Computed values

According to PET-OMat-S (machine-learned potential), Co2Hf3Ge4 (space group C2/m) has an average volume per atom of 16.3 Å³ per atom.
According to DFT (r2SCAN), Mg7HgS6Se2 (space group P3m1, trigonal) has an average volume per atom of 23.9 Å³ per atom.
At the DFT-PBEsol level, KBaTeF (space group P4/nmm) shows an average volume per atom of 29.9 Å³ per atom.
At the LAK level, MoTi2Cd (space group P4/mmm, tetragonal) shows an average volume per atom of 18.3 Å³ per atom.
At the PET-OMat-S (machine-learned potential) level, InAu8 (space group I4/mmm, tetragonal) (-2.25% uniaxial deformation along [110]) shows an average volume per atom of 18.3 Å³ per atom.
According to DFT (r2SCAN), Ba2C3 (space group Pnnm, orthorhombic) has an average volume per atom of 23.4 Å³ per atom.
According to DFT (r2SCAN), Ga2Li2La3 (space group C2/m, monoclinic) has an average volume per atom of 26.0 Å³ per atom.
According to PET-MAD-S 1.6 (machine-learned potential), Pd2V (space group Immm, orthorhombic) (biaxially strained by -1% in the (010) plane) has an average volume per atom of 14.0 Å³ per atom. In experiments on unstrained Pd2V (Immm), the volume is 14.18 Å³/atom (diffraction).
At the hybrid DFT (HSE06) level, GaLiCs2F6 (space group Fm-3m, cubic) shows an average volume per atom of 15.9 Å³ per atom. Experimentally, GaLiCs2F6 (P-3m1) has a volume of 17.20 Å³/atom (diffraction).
According to DFT (r2SCAN), Ta2SrCa3O9 (space group P-3m1, trigonal) has an average volume per atom of 15.0 Å³ per atom.
At the WC level, Pd4Mo (space group R-3m, rhombohedral) shows an average volume per atom of 14.7 Å³ per atom.
At the PET-MAD-S 1.6 (machine-learned potential) level, ZnPb4SeTe4 (space group R3m, rhombohedral) shows an average volume per atom of 32.5 Å³ per atom.
At the PET-MAD-S 1.6+D3(BJ) (machine-learned potential) level, MoCs3O3Br3 (space group R3, rhombohedral) shows an average volume per atom of 30.0 Å³ per atom.
According to DFT-PBEsol, Lu2Sr2O5 (space group P4/mmm, tetragonal) has an average volume per atom of 15.7 Å³ per atom.
At the rev-vdW-DF2 level, Zr6P3Se4S2 (space group C2/m, monoclinic) shows an average volume per atom of 21.7 Å³ per atom.
At the MACE-MPA-0 (machine-learned potential) level, MoCr4Hf2Ta (space group Pmmm, orthorhombic) shows an average volume per atom of 15.5 Å³ per atom.